Calculated properties

[r2SCAN] Ru₂As (Pnma): magnetic moment per atom = 0.00 μB per atom
[PBEsol+DMFT at 600 K with a fixed double counting, paramagnetic] BiMn₂Sb (P3̄m1), double counting: fixed, kelvin: 600: band gap of the paramagnetic state from DMFT = 0.0 eV, largest dynamically screened local magnetic moment along a single axis in the paramagnetic phase (DMFT) = 3.5 Bohr magnetons, maximum instantaneous local moment along a single axis (DMFT) = 3.67 Bohr magnetons
[r2SCAN] Aurivillius-phase Ta₂Bi₂BaO₉ (I4/mmm): electronic part of the relative permittivity at the r²SCAN level = 5.58
[r2SCAN] U5ON3 (P3m1) (remark: the crystal is unstable): −ΔE for reaction with Fe(s) = 0.00 eV per atom
[r2SCAN+U] FeTiO3 (Cc): maximum altermagnetic splitting ΔE_max = 0.07 eV, mean altermagnetic band splitting = 0.019 eV, energy of the lowest non-altermagnetic order relative to the lowest altermagnetic order = 1.3 meV per magnetic atom
[an optimally tuned hybrid with spin-orbit coupling] NbBa₂TlO₆ (R3̄): calculated VBM–CBM gap = 3.99 eV
[r2SCAN+rVV10] Li3Fe5S8 (P1): volumetric mass density = 2.99 g/cm^3, crystal binding energy relative to isolated atoms = 4.20 eV per atom
[r2SCAN+rVV10] PbBa₄Te₄S (R3m): E_f = -1.83 eV per atom
[DD-r2SCANH with spin-orbit coupling] In₃Cu₃SiSe₈ (P4̄): DD-r2SCANH minimum direct gap minus fundamental gap = 0.00 eV
[r2SCAN+rVV10] CaSnO3 (R-3): cell volume per atom = 13.2 A^3/atom [experiment: volume = 13.29 Å³/atom (diffraction)]
[r2SCAN] InRh₆NdB₂ (P4/mmm): E_f = -0.59 eV per atom
[r2SCAN] AgMnBaAs₂ (I4̄m2): magnetic moment per atom = 0.80 μB per atom
[PBE] AuRb (Fm3̄m): cell volume per atom = 45.3 A^3/atom [experiment: AuRb (Pm-3m): volume = 34.64 Å³/atom (diffraction)]
[r2SCAN] SrLi₂GeS₄ (I4̄2m): E_f = -1.44 eV per atom
[r2SCAN] MnLiAs (F4̄3m): cell volume per atom = 18.0 A^3/atom [experiment: MnLiAs (P4/nmm): volume = 18.72 Å³/atom (diffraction)]
[r2SCAN+U] Na3Mn2O5 (C2/m): E_f = -1.96 eV per atom